formula, symmetry, case, measured, functional, remark, result
HgCuNaSiS4, I-4, -, -, mBEEF, -, mean electron effective mass 0.25 m_e
CClN, Pmmn, at 1.5 GPa, "CClN (Pmmn) at ambient pressure: highest zone-centre phonon = 2210 cm⁻¹ (polycrystal, 78 K, Raman)", rVV10, without LO-TO splitting, highest zone-center phonon frequency 2226 cm-1
Hf6Sc2AsP3, Amm2, on the lattice of Sc2Ti6AsP3, -, r2SCAN, -, computed band gap 0.00 eV
Sn2Pb2MgTe5, R3m, -, -, revTPSS, -, hole mass (harmonic mean over directions) 0.118 m_e
InV4C2As, P-6m2, -, -, HSE06, -, bulk modulus 193 GPa
Pt3CdMgSi, R3m, -, -, v2-sregTM, -, density of states within about 0.2 eV of the Fermi level 0.214 states/eV per atom
CoIr2, C2/m, -, -, r2SCAN, -, volume 13.3 Å³/atom
BeMg5S3Se3, P3m1, -, -, PET-MAD-S 1.6 (machine-learned potential), -, lowest optical phonon at the zone centre (negative if imaginary) 34.45 cm⁻¹